Computed values

vdW-DF2 predicts that Pb incorporated on the Al sublattice (Pb_{Al}) in cadmium indium aluminum oxide CdInAlO4 (R3m) (1 out of 4) (remark: doubtful) has a net spin moment of the cell of 0.112 μB and a largest spin moment on one atom of 0.024 μB.
MACE-MPA-0+D3(BJ) (machine-learned potential) predicts that ordered Mg0.5Zn0.5O (P4/mmm) has a volume of 9.7 Å³/atom.
rSCAN predicts that a sheet of ScAlSe3 (P3m1) (1 layer) (remark: doubtful: it includes the strain energy of another functional's geometry) has a formation energy of -1.46 eV/atom.
DFT (PBEsol) predicts that the (11-20) surface of SnSi2Ge3 (P3m1) (6.1 Å film, hydrogen-capped) has an electron affinity of 3.28 eV.
r2SCAN meta-GGA gives Sn substituting for In in rock-salt InP (Fm-3m) (1 in 16) a lattice constant a of 5.496 Å, a mean distance from the doped site to its 6 nearest neighbours of 2.719 Å and a change in volume per atom of 0.101 %.
DFT (PBE) gives Ga incorporated on the Ni sublattice (Ga_{Ni}) in PtNiAl2 intermetallic (Pmn2_1) (doped with 12.5% gallium) a density of states within about 0.4 eV of the Fermi level of 0.366 states/eV per atom.
MACE-MPA-0 (machine-learned potential) predicts that Ta8B3C (P422) has an elastic Debye temperature of 396.2 K.
r2SCAN meta-GGA predicts that O substituting for N (site 1 of 5) in GaAl4N5 (R3m) (20% O) (remark: doubtful: the moment doesn't fit the electron count, so bands are partly filled on this k-mesh) has a net spin moment of the cell of 0.532 μB and a largest spin moment on one atom of 0.151 μB.
r2SCAN meta-GGA gives the (100) surface of HfThSi2O8 (I-4m2) (6.9 Å film) a calculated band gap of 4.60 eV.
non-SCC DFTB+LJ (tight binding) predicts that an ultrathin sheet of BN (P-6m2) (2 layers thick) has a calculated smallest direct gap of 3.938 eV. As measured, BN (hexagonal (layered), P63/mmc) has a smallest direct gap of 6.42 eV (film, 300 K, photocurrent excitation spectroscopy).
MACE-MPA-0 (machine-learned potential) predicts that a (110)-oriented bcc Mo surface (20.1 Å thick layer) has a surface energy of 2.76 J/m2. Experiment gives Mo (Im-3m) a mean surface energy of 2.6 J/m².
HSEsol gives the potassium sodium palladium hydride KNaPdH4 (I-4m2) (remark: doubtful: it includes the strain energy of another functional's geometry) an energy of mixing from Na2PdH4 and K2PdH4 in the I4/mmm structure of 27.59 meV/atom.